Simulation summary

DD-RSH-CAM run on monoclinic Ag2MnF5 (C2/c), mercury atom occupying a silver lattice site, 1 in every 8 substituted finished: calculated widest DOS gap near the Fermi level EF = 2.715 eV, calculated energy gap between occupied and unoccupied states = 2.715 eV, total spin moment per cell = 1 Bohr magnetons, largest local spin magnetic moment μ_spin = 3.568 Bohr magnetons
N12 run on NiCu5Al4 (Cm), (010) surface, 8.1 Å film (remark: doubtful: it includes the strain energy of another functional's geometry) finished: surface energy per unit area = 1.59 J m-2
hybrid DFT (HSE06) run on tetragonal Mg2CuAl (P4mm), zinc atom occupying a magnesium lattice site (next to 1 Al, 4 Cu and 8 Mg), 1 in every 16 substituted finished: density of states N(E) averaged over approximately EF ± 0.4 eV = 0.262 states/eV per atom
DFT (r2SCAN) run on rhombohedral Ba2MgB2O6 (R-3m), zinc atom occupying a boron lattice site, 1 in every 8 substituted finished: unit-cell edge length a = 5.420 Å, cell parameter along the c axis = 16.55 Å, doped-site bond distance d_avg, averaged over the 3 nearest neighbours = 1.794 Å, lattice volume change on a per-atom basis = 2.463 %
DFT-PBEsol run on monoclinic MgHgZnCdS4 (Pm) (remark: doubtful: it relaxed to a cell whose proportions differ from the given one's by over 8%) finished: atomic volume = 22.9 Å^3/atom
DFT-PBEsol run on triclinic Ag3SbF12 (P-1), neutral native fluorine interstitial, pure-element reservoirs, 32-atom supercell finished: defect formation enthalpy ΔHf = -0.03 eV
hybrid DFT (HSE06) run on tetragonal MnCu3Al4 (P4/mmm), (110) slab, 10.3 Å thick film (remark: doubtful: it includes the strain energy of another functional's geometry) finished: surface energy per unit area = 0.97 J m-2
BEEF-vdW run on tetragonal TaPt12In3 (P4/mmm), zinc atom occupying an indium lattice site (site 1 of 2), 1 in every 6 substituted finished: density of states N(E) averaged over approximately EF ± 0.4 eV = 0.549 states/eV per atom
hybrid DFT (HSE06) run on AgInSe2 (R-3m), (11-20) surface, 9.9 Å film (remark: doubtful) finished: calculated minimum direct band gap = 0.441 eV; vs experimental value: bulk AgInSe2 (chalcopyrite, I-42d): band gap 1.24 eV (direct)
hybrid DFT (HSE06) run on YTaIr2Sb2 (Pmn21) finished: effective mass of electrons = 0.72 mₑ
DFT-PBEsol run on NbPd9Al2 (P4/mmm), neutral Nb vacancy, 48-atom cell, from the pure elements (remark: doubtful: the cells may differ in a second way, such as a distortion that only some of them made, so their differences needn't come from the stated change) finished: defect formation enthalpy ΔHf = 3.16 eV
hybrid DFT (HSE06) run on Ca4PbTe5 (I4/mmm), (100) surface, 4.5 Å film finished: electron affinity χ = 2.84 eV
DFT (r2SCAN) run on Ti5Sn, (100) slab, t ≈ 8 Å, outermost Ti atoms replaced with Nb finished: density of states N(E) averaged over approximately EF ± 0.2 eV = 1.313 states/eV per atom
DFT (r2SCAN) run on CrB-type ZrAl (Cmcm), Ta substituting for Zr, 1 in 12 finished: unit-cell edge length a = 3.338 Å, lattice constant b = 10.85 Å, cell parameter along the c axis = 4.264 Å, doped-site bond distance d_avg, averaged over the 13 nearest neighbours = 3.086 Å, lattice volume change on a per-atom basis = -1.684 %
DD-RSH-CAM run on monoclinic Ba2In2O5 (C2/m) finished: calculated band gap = 4.26 eV; vs experimental value: Ba2In2O5 (Ima2): optical gap 2.94 eV (at an unstated temperature, by diffuse reflectance spectroscopy, on a polycrystal)
DFT (r2SCAN) run on monoclinic CsO3 (P21/c) finished: calculated band gap = 0.00 eV
PBEsol+DMFT run on Mn2CoNi3Au2N (Fmm2) finished: largest screened d-shell local moment in the paramagnetic phase = 3.485 Bohr magnetons, max. instantaneous d moment = 3.662 Bohr magnetons
r2SCAN+rVV10 run on CaPb2Te3 (Immm), (010) surface, 12.8 Å film finished: calculated band gap = 1.58 eV
hybrid DFT (HSE06) run on orthorhombic Pd2Au5Zn (Pbam), neutral zinc vacancy defect, pure-element reservoirs, 32-atom supercell (remark: doubtful: it includes the strain energy of another functional's geometry) finished: defect formation enthalpy ΔHf = 1.99 eV
DFT-PBEsol run on Zr2TaRh (P4/mmm), (110) surface, 4.6 Å film finished: electron work function = 3.83 eV
DFT (r2SCAN) run on HT-TiPtGe (Pnma), (010) slab, 3.9 Å thick film finished: mean NN distance = 2.523 Å, height difference between the highest and lowest nuclei in the film = 2.778 Å, minimum distance between any two atoms = 2.504 Å
hybrid DFT (HSE06) run on rhombohedral Ta7Cu6 (R-3m) finished: density of states N(E) averaged over approximately EF ± 0.4 eV = 0.546 states/eV per atom
BEEF-vdW run on cubic Zr6AuAg (Pm-3), zinc atom occupying a silver lattice site, 1 in every 4 substituted (remark: doubtful: it includes the strain energy of another functional's geometry) finished: substitution energy = -0.55 eV
DFT (r2SCAN) run on monoclinic HfTa7C8 (P2/m) finished: unit-cell edge length a = 5.487 Å, lattice constant b = 3.170 Å, cell parameter along the c axis = 10.51 Å
rMS-RPBEl run on TiAl2 (C2/m), Pb substituting for Ti, 1 in 18 finished: density of states N(E) averaged over approximately EF ± 0.4 eV = 0.483 states/eV per atom
DFT (LDA) run on monoclinic YInGeS4 (P21) finished: calculated widest DOS gap near the Fermi level EF = 1.548 eV, calculated energy gap between occupied and unoccupied states = 1.548 eV
DFT-PBEsol run on rhombohedral BaPtGa2 (R-3m), (11-20) slab, 4.3 Å thick film finished: density of states N(E) averaged over approximately EF ± 0.2 eV = 0.582 states/eV per atom
optPBE-vdW run on Ta2NbNi3Al6 (Cm), neutral Nb-on-Al antisite (site 1 of 6), 36-atom cell finished: density of states N(E) averaged over approximately EF ± 0.4 eV = 0.668 states/eV per atom
DFT (r2SCAN) run on tetragonal CsRbK2Sr4Bi4 (I4mm) finished: effective mass of electrons = 0.19 mₑ
r2SCAN+D3(BJ) run on monoclinic NbW3S3Se5 (Cm) finished: density of states N(E) averaged over approximately EF ± 0.4 eV = 0.285 states/eV per atom
DFT (r2SCAN) run on tetragonal Rb3NiO2 (P41212), neutral rubidium vacancy defect (12-fold site), supercell size: 24 atoms finished: average outward displacement of the defect's nearest neighbors = 0.194 Å, maximum atomic displacement in the host lattice = 0.510 Å
DFT-PBEsol run on monoclinic HgZn4SeS3Te (Pm) finished: alloy formation enthalpy from the R3m parent compounds HgZn4Se4Te and HgZn4S4Te = 7.088 meV per atom